Simulation summary

[MS2] reedmergnerite (NaSi3BO8): volume = 11.3 Å³ per atom [experiment: volume 11.33 Å³/atom (diffraction)]